Calculated properties

Calculations on wurtzite aluminium nitride in P6_3mc, no. 186 with GGA-PBEsol yield an a of 3.114 Å, a c-axis length of 4.984 Å, a density of 3.253 g/cc and an avg. NN distance rNN of 1.892 Å. In the lab, it shows a = 3.112, c = 4.981 Å (wurtzite) and a density of 3.26 g/cm³ (hexagonal, theoretical). With GGA-PBE, we obtain for Cr2F5 in C2/c (-2.25% uniaxial strain along [010]) an a of 8.082 Å, a lattice parameter b of 7.348 Å, a c-axis length of 7.228 Å, a density of 3.613 g/cc, an avg. NN distance rNN of 1.933 Å and a shortest bond length from Cr to its first coordination sphere of 1.908 Å. Experimentally, Cr2F5 (C2/c) has a = 7.773, b = 7.54, c = 7.44 Å (single crystal, 295 K, single-crystal diffraction, on the paper's own axes). With GGA-PBE, we obtain for MnGeS2 in C2/m (-1% biaxial strain in the (001) plane) an a of 6.409 Å, a lattice parameter b of 3.698 Å, a c-axis length of 6.577 Å, a density of 4.324 g/cc, an avg. NN distance rNN of 2.606 Å and a shortest bond length from Ge to its first coordination sphere of 2.705 Å. With PBE+D3(BJ), we obtain for trigonal Hf1 S2 Se2 Zr1 in P-3m1, no. 164 (+2% uniaxial deformation along [1-100]) an a of 3.727 Å, a c-axis length of 11.75 Å, a density of 5.849 g/cc, an avg. NN distance rNN of 2.613 Å, a shortest bond length from Se to its first coordination sphere of 2.659 Å and a longest Se bond length in the first coordination shell of 2.674 Å. Calculations on monoclinic Mo4 Se1 Te7 in Pm, no. 6 ((001)-plane biaxial strain: -2.4%) with rev-vdW-DF2 yield an a of 5.923 Å, a lattice parameter b of 3.420 Å, a c-axis length of 14.16 Å, a density of 7.849 g/cc, an avg. NN distance rNN of 2.670 Å and a shortest bond length from Se to its first coordination sphere of 2.540 Å. Calculations on tetragonal gadolinium rhodium aluminum germanide GdRh4Al2Ge4 in I-42m, no. 121 with PBE+U yield an a of 6.609 Å and a c-axis length of 8.992 Å. With GGA-PBE, we obtain for orthorhombic Br2 Cu1 H1 Na1 in Pmmm, no. 47 (at p = 5 GPa) an a of 3.420 Å, a lattice parameter b of 3.598 Å, a c-axis length of 7.016 Å, a density of 4.758 g/cc and an avg. NN distance rNN of 2.307 Å. With GGA-PBE, we obtain for Ti3NbO8 in P2/m an a of 4.707 Å, a lattice parameter b of 2.978 Å, a c-axis length of 9.416 Å, a density of 4.586 g/cc, an avg. NN distance rNN of 1.982 Å and a β (conventional cell) of 90.58 °. With PBE+D3(BJ), we obtain for trigonal Ga4 S1 Se2 Te1 in P3m1, no. 156 an a of 3.812 Å, a c-axis length of 15.84 Å, a density of 4.968 g/cc and an avg. NN distance rNN of 2.466 Å. With GGA-PBE, we obtain for AgO in P21/c (+1.6% biaxial strain in the (001) plane) an a of 5.770 Å, a lattice parameter b of 3.815 Å, a c-axis length of 5.547 Å, a density of 7.063 g/cc, an avg. NN distance rNN of 2.069 Å and a shortest bond length from Ag to its first coordination sphere of 2.049 Å. Measurements on unstrained AgO (P21/c) find a density of 7.48 g/cm³. Calculations on rhombohedral TiTaW2Mo4 intermetallic in R-3m, no. 166 ((0001)-plane biaxial strain: +0.5%) with GGA-PBEsol yield an a of 4.476 Å, a c-axis length of 21.72 Å, a density of 12.96 g/cc, an avg. NN distance rNN of 2.699 Å, a shortest bond length from Ta to its first coordination sphere of 2.723 Å and a longest Ta bond length in the first coordination shell of 2.740 Å. With GGA-PBEsol, we obtain for monoclinic potassium fluorohafnate in C2/c, no. 15 ((001)-plane biaxial strain: +2%) an a of 6.647 Å, a lattice parameter b of 11.63 Å, a c-axis length of 6.748 Å, a density of 4.721 g/cc, an avg. NN distance rNN of 2.204 Å and a shortest bond length from Hf to its first coordination sphere of 2.032 Å. Measurements on K2HfF6 (C2/c) find a = 6.592, b = 11.485, c = 6.91 Å (diffraction, on the paper's own axes). Measurements on unstrained K2HfF6 (C2/c) find a density of 4.76 g/cm³.